Ba4Se3S (Pm-3m) by PET-OMAD-S (machine-learned potential) → V/N 34 Å³/atom
Ga2BP3 (P3m1) by GW (G0W0 from PBE) → calculated smallest valence-to-conduction band gap at the same k-point 1.571 eV
In4Sb3As (P-43m) by PBE+D3(BJ) → V/N 34 Å³/atom
NaSbF6 (sodium hexafluoroantimonate) (Fm-3m) by PET-OMat-S (machine-learned potential) → V/N 19 Å³/atom; vs experiment: volume 17.13 Å³/atom (diffraction)
cristobalite-type boron phosphate, +1.5% (001) biaxial strain, out-of-plane dimension fixed by PBEsol (remark: doubtful) → hole effective mass (harmonic mean over directions) 3.693 mₑ
InGaAlP3 (P3m1), +1.6% uniaxial deformation along [0001] by GFN1-xTB (tight binding) → E(ε) − E(0) 2.102 meV per atom, tension-positive uniaxial stress 1.813 GPa
L12 Au3Pd (Pm-3m) by LDA (remark: doubtful) → mean density of states in a window of roughly ±0.2 eV centred on EF 0.336 states/eV per atom
Mg2FeBr6 (Fm-3m) by PBEsol (remark: doubtful) → V/N 24 Å³/atom
YGaN2 (P3m1) by PET-OMat-S (machine-learned potential) → V/N 15 Å³/atom
defect chalcopyrite cadmium thiogallate (I-4), 1.5 GPa by PET-OMAD-S (machine-learned potential) → bulk modulus B 46 GPa
B2 MgAg, +1.5% biaxial strain parallel to (001) by r2SCAN (remark: doubtful: the k-mesh, or the interpolation on it, may be too coarse; without LO-TO splitting) → highest Γ-point phonon frequency 202 cm⁻¹
LiScS2 (R-3m), +0.75% uniaxial deformation along [1-100] by PBEsol → calculated smallest valence-to-conduction band gap at the same k-point 2.329 eV
RuCu2Al (Fm-3m) by r2SCAN → formation energy 0.0 eV atom⁻¹
ScYGaN3 (P3m1) by PBEsol → calculated energy gap 0.7 eV
YAl2Si2 (P-3m1) by PBEsol → ρ_calc 3.369 g cm⁻³, average nearest-neighbor distance ⟨dNN⟩ 2.581 Å, lattice parameter a 4.176 Å, cell parameter along the c axis 6.496 Å, avg. NN distance at the Y site (6 neighbors) 2.934 Å; vs experiment: a = 4.195, c = 6.581 Å (diffraction)
RuMo (R-3m), same cell size and shape as RuRh by r2SCAN (remark: without LO-TO splitting) → highest Γ-point phonon frequency 201 cm⁻¹
SnSiO4 (I-4), -1.2% uniaxial deformation along [001] by r2SCAN (remark: doubtful) → hole effective mass (harmonic mean over directions) 4.530 mₑ
MgAl2GeN4 (I-4), same cell size and shape as MgGa2GeN4 by vdW-DF-cx → average electron effective mass 0.24 mₑ
Hf2TiN3 (P-3m1) by PET-OMAD-S (machine-learned potential) → Voigt–Reuss–Hill shear modulus 149.3 GPa, VRH Young's modulus 372.8 GPa, elastic constant C11 428.3 GPa, elastic constant C12 126.2 GPa, elastic constant C13 181.0 GPa, elastic constant C33 389.1 GPa
HfTaC2 (P4/nmm) by r2SCAN → formation energy -1.0 eV atom⁻¹
NaInSe2 (R-3m) by PBEsol → elastic constant C33 61.08 GPa, elastic constant C44 22.60 GPa, ν (Hill average) 0.251, longitudinal wave speed cL in a polycrystal 3.825 km s⁻¹, polycrystalline shear wave velocity 2.206 km s⁻¹, Debye temperature (elastic) 253.5 K
Ni3Pb (Pm-3m) by LDA (remark: doubtful: the average over energy may be far from the value at the Fermi level itself, and can even change the other way) → mean density of states in a window of roughly ±0.2 eV centred on EF 0.676 states/eV per atom, mean Fermi velocity ⟨vF⟩ 1.450 10⁵ m/s
alpha-NbPd3 by PBEsol → V/N 15 Å³/atom; vs experiment: volume 14.90 Å³/atom (diffraction)
zinc-blende InSb (F-43m), at 4 GPa by PBE → V/N 33 Å³/atom; vs experiment: InSb (F-43m) at ambient pressure: volume 34.12 Å³/atom (diffraction)